Simulation summary

## BaAu2PAs (I4mm)
PBE results
remark: doubtful: it includes the strain energy of another functional's geometry
formation energy from the elements: -0.49 eV/atom

## GaAlPBi (P1)
MS2 results
remark: doubtful: it includes the strain energy of another functional's geometry
formation energy from the elements: -0.14 eV/atom

## AgSe3 (P4/mmm)
PBE results
formation energy from the elements: 0.13 eV/atom

## LaCeB8C4 (I4/mmm)
PET-OMat-S (machine-learned potential) results
remark: without LO-TO splitting
ω_max(Γ): 1328 cm^-1

## BaSrNb2O6 (P4/mmm), -2.25% biaxial strain in the (001) plane
PBEsol results
total DOS at the Fermi energy: 0.256 states/eV per atom
direction-averaged in-plane stress σ_ip (positive for tension): -9.863 GPa

## TiTaO4 (Cmmm), +1% biaxial strain in the (100) plane
PBEsol results
volume per atom: 11.3 Å³ per atom

## ordered Cd0.5Zn0.5SnO3 (R3), +2.25% shear strain between [1-100] and [0001]
PBE results
strain energy: 0.436 meV/atom
shear component of the stress tensor: 0.479 GPa

## NaSnP (P6_3mc)
RPBE results
Voigt–Reuss–Hill shear modulus: 14.91 GPa
E_Hill: 37.13 GPa
elastic constant C11: 67.04 GPa
elastic constant C12: 12.65 GPa
elastic constant C13: 9.81 GPa

## ordered Mg0.25Cd0.25Zn0.5S (P3m1), -0.75% biaxial strain in the (0001) plane
HSE06+D3(BJ) results
calculated minimum direct band gap: 2.790 eV

## Mn3Fe5 (Cmm2), at 6 GPa
MEAM (force field) results
volume per atom: 11.5 Å³ per atom

## SrPbO3 (Pm-3m)
r2SCAN results
formation energy from the elements: -1.84 eV/atom
lab value: SrPbO3 (Pnma): formation enthalpy -949.4 kJ/mol (powder, 298.15 K, isoperibol solution calorimetry in 6M HCl)

## alpha-Sn (Fd-3m)
GFN1-xTB (tight binding) results
Voigt–Reuss–Hill shear modulus: 17.67 GPa
E_Hill: 48.17 GPa
elastic constant C11: 74.51 GPa
elastic constant C12: 50.81 GPa
elastic constant C44: 23.09 GPa
VRH Poisson's ratio: 0.363
lab value: C11 69 GPa (cubic, single crystal), C12 29.3 GPa (semiconducting form), C44 36.2 GPa (gray tin); Sn (I41/amd): Young's modulus 50 GPa; Sn (tetragonal, I41/amd): Poisson's ratio 0.33 (298 K); Sn (β, I41/amd): shear modulus 18.4 GPa (293 K)